DFT results

AsIn₃S₃ [No. 8], +4.5% uniaxial strain along [001] | HSE06 | volume per atom: 29.2 Å³/atom
CsNaHgF6 [P3m1] | HSE06 | volume per atom: 20.5 Å³/atom
La₂Mg [No. 63], +0.5% biaxial strain in the (001) plane | GGA-PBEsol | volume per atom: 31.8 Å³/atom
NOV [No. 14] | GGA-PBEsol | volume per atom: 8.8 Å³/atom
C₆MoSi₄Ta [No. 156] | r²SCAN | volume per atom: 11.4 Å³/atom
B₂NRh₂Sr [No. 139], at 5 GPa | mBEEF | volume per atom: 12.2 Å³/atom
CuAu-ordered In₀.₅Ga₀.₅P [No. 115], +0.5% uniaxial strain along [001] | GFN1-xTB (tight binding) | volume per atom: 24.1 Å³/atom
CsScTe2 [P63/mmc] | HSE06 | volume per atom: 36.0 Å³/atom
ordered Si₀.₅Ge₀.₅ [No. 166] | GFN1-xTB (tight binding) | volume per atom: 23.0 Å³/atom
ordered In₀.₆Ga₀.₄As [No. 160] | LDA | volume per atom: 25.8 Å³/atom
Ni2In-type GaMnPt | r²SCAN | volume per atom: 15.1 Å³/atom [experimental value: volume = 15.08 Å³/atom (diffraction)]
Sn3Si7 [I-4m2], -0.5% biaxial strain in the (001) plane | HSE12s | volume per atom: 23.7 Å³/atom
ZrTi3S8 [R-3m] | TM | volume per atom: 20.0 Å³/atom
antiperovskite InNSc₃ | r²SCAN+SOC | volume per atom: 17.7 Å³/atom [experimental value: volume = 17.60 Å³/atom (diffraction)]
AgCuHgSnTe4 [I-4], at 4 GPa | PET-OMAD-S (machine-learned potential) | volume per atom: 29.1 Å³/atom
Ba2Ca2GaSn [P-1] | PET-OMAD-S (machine-learned potential) | volume per atom: 35.7 Å³/atom
L12 Co₃Ti [No. 221], +0.75% biaxial strain in the (001) plane | r²SCAN (remark: doubtful) | volume per atom: 11.6 Å³/atom [experimental value: unstrained Co3Ti (Pm-3m): volume = 11.80 Å³/atom (diffraction)]
ordered Rb₀.₇₅Na₀.₂₅I [No. 65] | GGA-PBEsol | volume per atom: 44.6 Å³/atom
Ga₂HfNi₄Y [No. 187] | AM05 | volume per atom: 14.8 Å³/atom
Zr3Co6Al2In [Immm] | PET-OMat-S (machine-learned potential) | volume per atom: 14.4 Å³/atom
GaAl3P3Sb [Cm], -1% uniaxial strain along [010] | r²SCAN | volume per atom: 22.4 Å³/atom
WMn2Pt [P4/mmm] | LDA | volume per atom: 12.6 Å³/atom
Pd₅Sn [No. 12] | r²SCAN | volume per atom: 15.6 Å³/atom
GeOSr₃ [No. 74] | MACE-MPA-0 (machine-learned potential) | volume per atom: 25.8 Å³/atom [experimental value: GeOSr3 (Pnma): volume = 25.73 Å³/atom (diffraction)]
InGa3AlAs5 [R3m] | r²SCAN+D3(BJ) | volume per atom: 23.6 Å³/atom
Ba2SrS3 [P-3m1] | r²SCAN | volume per atom: 31.2 Å³/atom
F₆LiRb₂Y [No. 225] | SevenNet-l3i5 (machine-learned potential) | volume per atom: 16.5 Å³/atom
ordered Ge₀.₂₅Si₀.₇₅ [No. 115], +1.5% biaxial strain in the (001) plane | rSCAN | volume per atom: 21.1 Å³/atom
Au₂CdGeS₃Te [No. 8] | GGA-PBEsol | volume per atom: 23.6 Å³/atom
Au₂TaTi₅ [No. 115] | r²SCAN | volume per atom: 16.6 Å³/atom
AlAs, +1.5% biaxial strain in the (110) plane | PET-OMat-S (machine-learned potential) | volume per atom: 24.1 Å³/atom [experimental value: unstrained AlAs (F-43m): volume = 22.67 Å³/atom (diffraction)]
Ga₂MgN₄Pb [No. 25] | r²SCAN | volume per atom: 13.2 Å³/atom